| Compound | Space group | Functional | Bulk modulus [GPa] | measured |
|---|---|---|---|---|
| zirconium silicate (ZrSiO4) | I-4m2 | MACE-MPA-0 (machine-learned potential) | 184 | ZrSiO4 (zircon, I41/amd): bulk modulus 224.9 GPa (single crystal, 300 K, single-crystal X-ray diffraction in diamond-anvil cell) |
| NbRuCo | Imma | GGA-PBEsol | 270 | - |
| CdO | Fm-3m | GGA-PBEsol | 148 | bulk modulus 147 GPa (powder, high-pressure X-ray diffraction) |
| FePtPdNi | Pmmm | EAM (force field) | 194 | - |